First-principles data

Within GAM, NbNi2 [Immm] is found to have a mean atomic volume of 13.2 Å³ per atom.
Within SCAN+rVV10, SiSn [Iba2] is found to have a DOS within ~0.2 eV of EF of 0.170 states/eV per atom.
Within PBEsol on HSE06 bands with spin–orbit coupling, CaAl2C2 (calcium aluminum carbide) [P-3m1] is found to have an in-plane (ab) hole mobility at 300 K of 93.98 cm²/Vs, a c-axis μp at 300 K of 52.93 cm²/Vs, an in-plane averaged hole mobility μh (strained plane, T = 300 K) of 93.98 cm²/Vs and a hole mobility perpendicular to the strained plane at 300 K of 52.93 cm²/Vs.
HfTe2 (hafnium telluride) [R-3m] was studied in rVV10, where its DOS within ~0.2 eV of EF equals 0.247 states/eV per atom and its average band velocity magnitude at EF equals 4.363 10⁵ m/s.
GaSi5 (gallium silicide) [P-3m1] was studied in vdW-DF3-opt2, where its calculated band gap equals 0.00 eV.
Within HSE06, HfYB4 (hafnium yttrium boride) [Pmmm] (remark: without LO-TO splitting) is found to have a highest optical phonon frequency at Γ of 828 cm-1.
Within SOGGA11, YSc2In2N5 (yttrium scandium indium nitride) [I4/mmm] is found to have an effective mass of electrons of 0.36 m_e.
KSr3Zn2 [P4mm] was studied in BEEF-vdW, where its mean atomic volume equals 41.0 Å³ per atom.
Within r²SCAN, Cu2ZnGeTe4 [I-4] (-0.5% biaxial strain in the (001) plane) is found to have a total energy per atom referenced to zero strain of 0.319 meV per atom and a ⟨σ∥⟩ (tension positive) of -0.376 GPa.
Cs2TaOBr3Cl2 [Fmm2] was studied in LDA, where its average ε∞ equals 3.143 and its long-wavelength index of refraction (isotropic average) equals 1.773.
Measurements on Ti (P63/mmc) find a volume of 17.64 Å³/atom (diffraction). Within GFN1-xTB (tight binding), Ti [Fddd] (remark: doubtful: it relaxed to a cell whose proportions differ from the given one's by over 8%) is found to have a mean atomic volume of 18.7 Å³ per atom.
Within LDA, ZnCd3Te4 (zinc cadmium telluride) [R3m] is found to have a lowest optical-branch frequency at the BZ center (negative for an imaginary mode) of 24.32 cm-1.
Cs2ZrCl4Br2 [C2/m] was studied in PBEsol, where its ΘD (elastic) equals 124.9 K.
Mg2CdHgS2Se2 [Pmm2] was studied in PBEsol (remark: doubtful), where its average ε∞ equals 6.270 and its long-wavelength index of refraction (isotropic average) equals 2.504.
Fr2PIBr4 [I4mm] was studied in PBEsol, where its static dielectric constant κ equals 8.7.
Within PBEsol, ZnSnO3 (zinc tin oxide) [Pnma] is found to have an ω_max(Γ) of the simulation cell of 677.0 cm-1.
CsCaP (cesium calcium phosphide) [P4/nmm] (at 4 GPa) was studied in PBEsol, where its lowest optical-branch frequency at the BZ center (negative for an imaginary mode) equals 59.97 cm-1, its average ε∞ equals 6.398 and its long-wavelength index of refraction (isotropic average) equals 2.530.
Ti2Cd intermetallic [I4/mmm] was studied in PBEsol, where its DOS within ~0.2 eV of EF equals 0.649 states/eV per atom and its average band velocity magnitude at EF equals 2.878 10⁵ m/s.
Within PBEsol, AlGa [P-6m2] (remark: without LO-TO splitting) is found to have a highest optical phonon frequency at Γ of 229 cm-1.
Within PET-OMat-S (machine-learned potential), Li2Sr2PBi [P-6m2] is found to have a bulk elastic modulus of 35 GPa.
RbKCaH4 (rubidium potassium calcium hydride) [I4mm] was studied in r²SCAN, where its effective mass of electrons equals 0.81 m_e.
Mo4RhPt3 intermetallic [Amm2] was studied in PBEsol, where its E_f equals -0.34 eV atom⁻¹.
Cu3AuZn4 intermetallic [P4/mmm] was studied in HSE06, where its calculated band gap equals 0.00 eV.
Zn2GaPN4 [I-4] was studied in HSEsol, where its calculated band gap equals 4.01 eV.
Ba3MgO4 (barium magnesium oxide) [Pm-3m] was studied in HSE06 (remark: doubtful: the cell and its end members may not have kept one structure), where its enthalpy of mixing ΔH_mix from the Fm-3m end members MgO and BaO equals 389.5 meV per atom.
In3AlAs2Sb2 [Cmm2] (+1% uniaxial strain along [010]) was studied in HSE06, where its calculated band gap equals 0.47 eV.
ScInBiO2 (scandium indium bismuth oxide) [I4mm] (-1.2% biaxial strain in the (001) plane) was studied in PBEsol, where its mean atomic volume equals 17.6 Å³ per atom.
FrCsPb2F6 [Fm-3m] was studied in PET-MAD-S 1.6+D3(BJ) (machine-learned potential), where its bulk elastic modulus equals 46 GPa.
Within PBEsol, Ba6Sr2MgCa3 intermetallic [Imm2] is found to have a bulk elastic modulus of 12 GPa.
Within r²SCAN, Cs4IrO4 [C2/m] is found to have a maximum spin magnetic moment on a single atom of 1.356 μ_B.
Within PBEsol, RbMgAs3O6 [R3] is found to have a reciprocal of the direction-averaged inverse hole effective mass of 2.092 m_e, a VRH shear modulus G of 12.64 GPa, a Young's modulus (Voigt–Reuss–Hill average) of 31.17 GPa, a c11 of 26.77 GPa and a c12 of 7.12 GPa.
AlGaN2 (aluminum gallium nitride) [P4/nmm] (4 + 4 superlattice) was studied in PBEsol, where its κl,avg (300 K) equals 11.96 W m-1 K-1, its κL (⊥ c, 300 K) equals 12.48 W m-1 K-1, its κL,c(300 K) equals 10.90 W m-1 K-1 and its isotopically pure lattice thermal conductivity κ_pure at 300 K, averaged over x, y and z equals 12.01 W m-1 K-1.